Calculated properties

At the HSE06 level, cubic Cs3Bi (Fm-3m, #225) shows a calculated direct band gap of 1.417 eV. At the HSE06@PBE level, tetragonal AlBAs2 (P-4m2, #115) shows a calculated direct band gap of 1.371 eV. According to PBEsol, AlBP2 (P3m1) has a lowest optical-branch frequency at the BZ center (negative for an imaginary mode) of 120.1 cm-1, a κ_l,avg (300 K) of 56.56 W/mK, a κ_L (⊥ c, 300 K) of 60.99 W/mK and an isotopically pure lattice thermal conductivity κ_pure at 300 K, averaged over x, y and z of 57.36 W/mK. According to PBEsol, rutile GeO2 (P42/mnm) has a volume of 9.4 A^3/atom. Experiment gives GeO2 (P42/mnm) a volume of 9.26 Å³/atom (diffraction).